Simulation summary

According to r2SCAN, hauerite (manganese disulfide) has an a-axis length of 6.056 Å. In the lab, it shows a = 6.1 Å (cubic). At the PBEsol level, orthorhombic magnesium niobate (Pbcn) shows an average volume per atom of 11.3 Å³ per atom. As measured, it has a volume of 11.31 Å³/atom (diffraction). At the PET-OMat, Reuss's bound at 300 K, on a structure that the potential relaxed and DFT didn't level, hcp ruthenium shows a B$_{0}$ of 284 GPa. Experimentally, Ru (P63/mmc) has a bulk modulus of 348 GPa (hcp, powder, 300 K, diamond-anvil cell x-ray diffraction). According to QSGW, marcasite-type osmium diphosphide (r2SCAN-optimized structure) has a calculated direct band gap of 1.74 eV. According to r2SCAN, B2 ScIr has a magnetic moment of 0.00 μB per atom. According to vdW-DF3-opt2, chalcopyrite silver aluminum selenide has a formation enthalpy of -0.59 eV/atom. At the r2SCAN level, cubic potassium niobate (Pm$\bar{3}$m) shows a B$_{0}$ of 195 GPa. In experiments on KNbO3 (perovskite, Amm2), the bulk modulus is 138 GPa. At the LDA level, ε-iron monosilicide shows an isotropic shear modulus of 158 GPa, a polycrystalline Young's modulus E of 391 GPa, a ν$_{iso}$ of 0.241, a second-order elastic constant C$_{11}$ of 438 GPa, a second-order elastic constant C$_{12}$ of 158 GPa and a second-order elastic constant C$_{13}$ of 158 GPa. Measurements on FeSi (P213) find a shear modulus of 116.5 GPa (ultrasonic interferometry with synchrotron X-rays), a Young's modulus of 310 GPa, a C11 of 316.7 GPa (single crystal, 300 K) and a C12 of 112.9 GPa (single crystal, 292.8 K, ultrasonic pulse-echo). According to revTPSS, Dy2S3 (Pnma) has an a-axis length of 7.258 Å, a length of lattice vector b of 3.871 Å and a c-axis lattice parameter of 15.125 Å. When it is measured, a = 7.282, b = 3.878, c = 15.14 Å (295 K, powder X-ray diffraction, on the paper's own axes). At the PBE level, 2H-molybdenum diselenide shows a c-axis lattice parameter of 15.133 Å. Measurements on it find a = 3.287, c = 12.925 Å (drysdallite). At the HSE06, corrected for spin-orbit coupling level, triclinic Tl$_{4}$Ta$_{2}$S$_{11}$ (P$\bar{1}$) shows a calculated direct band gap of 2.36 eV. According to PBE, CdI2-type titanium dichloride has a c-axis lattice parameter of 7.143 Å. Experimentally, TiCl2 (P-3m1) has a = 3.561, c = 5.875 Å.